Calculated properties

* A15 Nb3Pb (Pm-3n): DFT-PBE (remark: doubtful: the average over energy may be far from the value at the Fermi level itself, and can even change the other way) DOS within ~0.4 eV of E_F 1.043 states/eV per atom
* Sr3NbO4 (strontium niobium oxide) (Pm-3m): DFT-r2SCAN DOS within ~0.4 eV of E_F 0.512 states/eV per atom
* hexagonal FeTe (P6_3/mmc), (11-20)-oriented surface, 6.0 Å slab: DFT-r2SCAN DOS within ~0.4 eV of E_F 0.808 states/eV per atom, spin polarisation near the Fermi level -39.58 %, maximum site-projected spin moment 2.605 Bohr magnetons
* Ag-Co-Al compound AgCoAl (I4mm), neutral silver vacancy (V_Ag), 27 atoms per supercell: DFT-PBEsol DOS within ~0.4 eV of E_F 0.664 states/eV per atom
* Ta6SnSb (Pm-3): DFT-PBEsol (remark: doubtful) DOS within ~0.4 eV of E_F 0.679 states/eV per atom
* delta-AuSn (P6_3/mmc): rSCAN DOS within ~0.4 eV of E_F 0.328 states/eV per atom
* Ge7C (P3m1), neutral C interstitial, 32-atom cell: GFN1-xTB (tight binding) DOS within ~0.4 eV of E_F 0.167 states/eV per atom
* Cu3Se2 (copper selenide) (Cm): DFT-PBE (remark: doubtful) DOS within ~0.4 eV of E_F 0.576 states/eV per atom
* NaAlSi (sodium aluminum silicide) (P4/nmm), gallium incorporated on the aluminum sublattice (Ga_Al), 1 out of 8: DFT-PBEsol DOS within ~0.4 eV of E_F 0.164 states/eV per atom
* ZrN (zirconium nitride) (Immm): DFT-PBEsol DOS within ~0.4 eV of E_F 0.325 states/eV per atom, direction-averaged Drude plasma frequency 8.898 eV, product of resistivity and electron mean free path, averaged over directions 6.619 10⁻¹⁶ Ω m² [experiment: ZrN (Fm-3m): plasma energy = 8.07 eV (film, 295 K, Drude-Lorentz fit to published optical spectra)]
* Gd-Sc-Fe compound GdScFe4 (F-43m), zirconium incorporated on the scandium sublattice (Zr_Sc), 1 out of 4: DFT-PBEsol (remark: not the ground state) DOS within ~0.4 eV of E_F 1.040 states/eV per atom, spin polarisation near the Fermi level -19.46 %, net magnetic moment of the simulation cell (spin only) 50.96 Bohr magnetons, maximum site-projected spin moment 6.646 Bohr magnetons
* MnNiP (manganese nickel phosphide) (P-62m), antimony incorporated on the phosphorus sublattice (Sb_P) (next to 3 Mn and 6 Ni), 1 out of 9: DFT (LDA) DOS within ~0.4 eV of E_F 0.803 states/eV per atom, spin polarisation near the Fermi level -32.23 %, net magnetic moment of the simulation cell (spin only) 18.72 Bohr magnetons, maximum site-projected spin moment 2.134 Bohr magnetons